Simulation summary

Measurements on undoped ZnO (zinc blende, F-43m) find a band gap of 3.27 eV.
Q: What does DFT (PBEsol) give for a manganese-for-zinc substitution in zinc(II) oxide in F-43m (1/27 substitution)?
A: The theoretical largest gap near E_F is 0.329 eV and the theoretical highest occupied to lowest unoccupied eigenvalue gap is 0.000 eV.

Task: estimate the rVV10 result for gold monoiodide in C2/m.
Answer: theoretical largest gap near E_F 0.992 eV and theoretical highest occupied to lowest unoccupied eigenvalue gap 0.992 eV

Task: estimate the HSE06 hybrid DFT result for a neutral oxygen vacancy (2-fold site) in Cu₃P₂O₈ in R3 (cell size N_atoms = 26) (remark: not the ground state; doubtful).
Answer: theoretical largest gap near E_F 2.274 eV, theoretical highest occupied to lowest unoccupied eigenvalue gap 2.274 eV, total spin moment m_s of the cell 4 μ_B and highest spin moment of any atom 0.766 μ_B

Task: estimate the HSE06 hybrid DFT result for Mg₂Zn₃SSe₄ in R3m.
Answer: theoretical largest gap near E_F 2.705 eV and theoretical highest occupied to lowest unoccupied eigenvalue gap 2.705 eV

Task: estimate the r2SCAN meta-GGA result for a neutral Se vacancy in CrSeBr in P3m1 (27-atom cell).
Answer: theoretical largest gap near E_F 0.682 eV and theoretical highest occupied to lowest unoccupied eigenvalue gap 0.000 eV

As measured, SnS2 (P-3m1) has a band gap of 2.22 eV (hexagonal, 300 K).
Q: What does r2SCAN50 give for 2H-tin(IV) sulfide?
A: The theoretical largest gap near E_F is 4.619 eV and the theoretical highest occupied to lowest unoccupied eigenvalue gap is 4.619 eV.

When undoped ZrS3 (P21/m) is measured, the band gap is 2.0 eV (roughly, at an unstated temperature).
Task: estimate the DSH result for a rhodium-for-zirconium substitution in zirconium trisulfide in P2₁/m (1/8 substitution).
Answer: theoretical largest gap near E_F 1.257 eV, theoretical highest occupied to lowest unoccupied eigenvalue gap 0.320 eV, total spin moment m_s of the cell 1 μ_B and highest spin moment of any atom 0.138 μ_B

Q: What does HSE06+D3(BJ) give for an antimony-for-sulfur substitution (site 3 of 3) in HfSn₃S₃Se₅ in P3m1 (1/9 substitution)?
A: The theoretical largest gap near E_F is 0.265 eV and the theoretical highest occupied to lowest unoccupied eigenvalue gap is 0.000 eV.

Q: What does BEEF-vdW give for Li₃RuO₄ in P2/c?
A: The theoretical largest gap near E_F is 0.839 eV and the theoretical highest occupied to lowest unoccupied eigenvalue gap is 0.839 eV.

Q: What does r2SCAN0 give for Zn₂SnSe₄ in I-42m?
A: The theoretical largest gap near E_F is 3.027 eV and the theoretical highest occupied to lowest unoccupied eigenvalue gap is 3.027 eV.

Q: What does r2SCAN+rVV10 give for Cu3TaS3Te in R3m?
A: The theoretical largest gap near E_F is 1.714 eV and the theoretical highest occupied to lowest unoccupied eigenvalue gap is 1.714 eV.

Measurements on In2S3 (I41/amd) find a band gap of 1.96 eV.
Task: estimate the HSE06 hybrid DFT result for β-indium(III) sulfide.
Answer: theoretical largest gap near E_F 1.908 eV and theoretical highest occupied to lowest unoccupied eigenvalue gap 1.908 eV

Q: What does HISS give for stannite Cu₂HgSiTe₄?
A: The theoretical largest gap near E_F is 1.230 eV and the theoretical highest occupied to lowest unoccupied eigenvalue gap is 1.230 eV.

Q: What does DFT (PBEsol) give for SnC in P3m1?
A: The theoretical largest gap near E_F is 0.843 eV and the theoretical highest occupied to lowest unoccupied eigenvalue gap is 0.843 eV.

Task: estimate the HSE06 hybrid DFT result for a sulfur-for-oxygen substitution (4-fold site) in SrNi₂V₂O₈ in R-3 (1/32 substitution).
Answer: theoretical largest gap near E_F 3.915 eV, theoretical highest occupied to lowest unoccupied eigenvalue gap 3.915 eV, total spin moment m_s of the cell 0.000 μ_B and highest spin moment of any atom 1.736 μ_B

Q: What does HSE06 hybrid DFT give for a neutral selenium vacancy in Cs₅AuO₂Se in P4/mmm (cell size N_atoms = 36)?
A: The theoretical largest gap near E_F is 1.415 eV.